Simulation summary

Q: What does DFT (LDA) give for a (11-20)-oriented surface of rhombohedral ordered Mg0.5Zn0.5Se (R3m, rhombohedral) (thickness t = 8.1 Å)?
A: The theoretical Eg^dir is 2.232 eV.

Q: What does HSE06@PBE give for a (110) film of TlI (approximately 15 Å thick, with Rb on the outermost Tl sites)?
A: The theoretical Eg^dir is 2.780 eV.

Task: estimate the HSE06@PBE result for a (010)-oriented surface of monoclinic Te2GeO6 (P21/c, monoclinic) (thickness t = 13.7 Å).
Answer: theoretical Eg^dir 4.003 eV

Q: What does DFT-HSE06 give for a (100)-oriented surface of ferroelectric orthorhombic ZrO2 (thickness t = 5.3 Å) (remark: doubtful: the cells may differ in a second way, such as a distortion that only some of them made, so their differences needn't come from the stated change)?
A: The theoretical Eg^dir is 5.253 eV.
In experiments on bulk ZrO2 (monoclinic, P21/c), the smallest direct gap is 5.3 eV (electron energy loss spectroscopy).

Q: What does PBE0@PBE give for a sheet of tetragonal Sn3MgO4 (I4mm, tetragonal) (2L)?
A: The theoretical Eg^dir is 3.349 eV.

Q: What does HSE06@PBE give for a (100)-oriented surface of monoclinic Si5C3Ge2 (C2, monoclinic) (thickness t = 15.3 Å)?
A: The theoretical Eg^dir is 0.915 eV.

Task: estimate the DFT-PBE result for a (11-20) film of ordered Sc0.5Al0.5N (slab thickness ca. 9 Å, Miller indices {110} in the underlying cubic lattice, In substitution at the outermost Al positions).
Answer: theoretical Eg^dir 0.594 eV

Task: estimate the PBEsol+SOC result for a (010)-oriented surface of monoclinic ordered Ga0.75Al0.25P0.5As0.5 (Cm, monoclinic) (thickness t = 9.9 Å).
Answer: theoretical Eg^dir 1.154 eV

Task: estimate the HSE06@PBE result for tetragonal ordered In0.8Al0.2P (I-4, tetragonal).
Answer: theoretical Eg^dir 1.589 eV
In the lab, In0.8Al0.2P (P63mc) shows a band gap of 1.8 eV (nanostructure, 300 K, broad cathodoluminescence peak assigned to the shell).

Q: What does HSEsol give for a (11-20)-oriented surface of trigonal ordered CdSe0.5Te0.5 (P3m1, trigonal) (thickness t = 4.4 Å)?
A: The theoretical Eg^dir is 3.042 eV.

Task: estimate the HSE06@PBE result for a (001)-oriented surface of ST12 Ge (7.1 Å slab, dangling bonds saturated with H).
Answer: theoretical Eg^dir 2.082 eV

Task: estimate the HSE06@PBE result for a sheet of γ-GaSe (3L).
Answer: theoretical Eg^dir 1.979 eV
In the lab, GaSe (R3m) shows a band gap of 2.3 eV (film, doped, 3 layers, 77 K, Scanning tunnelling spectroscopy).

Q: What does r²SCAN+D4 give for a (11-20)-oriented surface of rhombohedral Cd2PCl (R3m, rhombohedral) (thickness t = 6.5 Å)?
A: The theoretical Eg^dir is 1.703 eV.

Q: What does vdW-DF-cx give for a (001)-oriented surface of Ruddlesden-Popper ZrBa2O4 (thickness t = 20.2 Å)?
A: The theoretical Eg^dir is 3.076 eV.

Q: What does HSE06@PBE give for the (100) surface of CsRbO2 (Imm2) (6.3 Å film)?
A: The theoretical Eg^dir is 2.149 eV.

Task: estimate the DFT-PBEsol result for a (110)-oriented surface of cubic AlP (thickness t = 5.8 Å).
Answer: theoretical Eg^dir 0.517 eV
Measurements on bulk AlP (zincblende, F-43m) find a smallest direct gap of 3.62 eV (300 K, excitonic gap, photoluminescence).